Calculated properties

Compound & Symmetry & Case & Functional & Remark & ω_max(Γ) [cm⁻¹] & measured \\
\hline
SnGe2Si5 & Pmm2 & -3.6% biaxial strain in the (100) plane, other dimensions held & GGA-PBEsol & without LO-TO splitting & 507 & - \\
Y2PtAu & P4/mmm & - & PET-OMat-S (machine-learned potential) & without LO-TO splitting & 180 & - \\
SrLa2Au & P4mm & - & SG4 & without LO-TO splitting & 113 & - \\
VGa & Cmcm & - & HSE & without LO-TO splitting & 324 & - \\
zircon (ZrSiO4) & - & +1% biaxial strain in the (110) plane & r²SCAN & without LO-TO splitting & 999 & unstrained ZrSiO4 (zircon, tetragonal, I41/amd): highest zone-centre phonon 1008 cm⁻¹ (Raman spectroscopy) \\
AgCu2PS4 & Pmn2_1 & +2.4% uniaxial strain along [010], other dimensions held & GGA-PBEsol & without LO-TO splitting & 479 & - \\
La2AlSi2 & Immm & - & r²SCAN & without LO-TO splitting & 306 & - \\
Ga2InAsSb2 & Imm2 & +4.5% uniaxial strain along [001], other dimensions held & PET-MAD-S 1.6 (machine-learned potential) & without LO-TO splitting & 221 & - \\
HfPt3S8 & P-3m1 & -3% biaxial strain in the (0001) plane & HSE06+D3(BJ) & without LO-TO splitting & 378 & - \\
Ti4C3Si & Pmm2 & - & HSE & without LO-TO splitting & 630 & - \\
MgSn2ZnSe4 & P-42m & - & r²SCAN & without LO-TO splitting & 251 & - \\
V3Al & P4/mmm & -2.4% biaxial strain in the (100) plane & AM05 & without LO-TO splitting & 353 & - \\
hexagonal close-packed Ir & - & - & r²SCAN & without LO-TO splitting & 199 & - \\
Cu5AgSi & P4/mmm & - & HISS & doubtful: it relaxed to a cell whose proportions differ from the given one's by over 8%; without LO-TO splitting & 337 & - \\
Sr3CaAu & Pm-3m & - & MACE-MPA-0 (machine-learned potential) & without LO-TO splitting & 128 & - \\
SrO2 & Cmcm & +1% biaxial strain in the (001) plane & GGA-PBEsol & without LO-TO splitting & 889 & unstrained SrO2 (I4/mmm): highest zone-centre phonon 865 cm⁻¹ (powder, Raman) \\